First-principles data

When cadmium antimonide (CdSb) [Pbca, orthorhombic] ((001) plane strained biaxially by -1.5%) is calculated with PBE+D3, the strain-induced change in total energy is 3.193 meV per atom and the mean in-plane stress (negative in compression) is -1.185 GPa.
When TiSnSr2O6 [Fm-3m, cubic] is calculated with r2SCAN meta-GGA, the volume is 12.7 Å3/atom.
We ran PET-OMAD-S (machine-learned potential) on ZnHg2S2Se [P3m1, trigonal] and found that its G_Hill is 18.27 GPa, its isotropic Young's modulus in the Voigt–Reuss–Hill (VRH) scheme is 49.63 GPa, its C11 is 81.71 GPa, its C12 is 41.87 GPa, its C13 is 43.44 GPa and its C33 is 109.0 GPa.
When MgHgSeTe [Pmm2] is calculated with RPBE+D3 (remark: doubtful: it includes the strain energy of another functional's geometry), the formation enthalpy is -0.52 eV/atom.
When CuAl [P-6m2, hexagonal] (at the lattice parameters of CoCu) is calculated with DFT-LDA, the density of electronic states g(E) within roughly 0.2 eV on either side of the Fermi level is 0.214 states/eV per atom and the mean Fermi velocity ⟨vF⟩ is 9.308 10⁵ m/s.
We ran PET-OMAD-S (machine-learned potential) on W2TaTi [P-3m1, trigonal] (ε_[11-20] = -1%, uniaxial) and found that its volume is 16.1 Å3/atom.
When NiAl2 [P-3m1] is calculated with SevenNet-0 (machine-learned potential), the formation enthalpy is -0.35 eV/atom.
When a sheet of niobium diselenide (NbSe2) (uniaxial strain of -1.2% in the sheet plane, transverse to the shortest primitive vector) is calculated with GGA-PBEsol, the density of electronic states g(E) within roughly 0.2 eV on either side of the Fermi level is 0.864 states/eV per atom, the strain-induced change in total energy is 1.353 meV per atom and the σ2D (uniaxial, tensile positive) is -0.962 N/m.
We ran PET-OMAD-S (machine-learned potential) on Sc4YN5 [Immm, orthorhombic] and found that its formation enthalpy is -2.02 eV/atom.
When YScTa2Ga4As4 [C222] (-1% uniaxial strain along [100]) is calculated with MACE-MPA-0 (machine-learned potential), the volume is 17.0 Å3/atom.
When Al4P3As [R3m, rhombohedral] is calculated with HSE03, the calculated lowest direct bandgap is 2.841 eV.
When perovskite cesium cadmium fluoride (ε_[001] = +2.4%, uniaxial) is calculated with HSE06@PBE, the calculated lowest direct bandgap is 6.516 eV.
We ran DFT-LDA on Sn2GeSiO8 [I-4, tetragonal] and found that its volume is 9.8 Å3/atom.
In experiments on unstrained Ru2CeSi2 (I4/mmm), the volume is 17.15 Å³/atom (diffraction). When Ru2CeSi2 [I4/mmm, tetragonal] ((100) plane strained biaxially by -2%) is calculated with MACE-MPA-0 (machine-learned potential), the volume is 16.9 Å3/atom.
We ran HSE06+D3(BJ) on a sheet of GaAlAu2Se2Te2 (remark: doubtful) and found that its E_vac − E_CBM is 5.23 eV.
We ran GGA-PBE on GaInNSb [P3m1, trigonal] ((0001) plane strained biaxially by +1%) and found that its volume is 23.0 Å3/atom.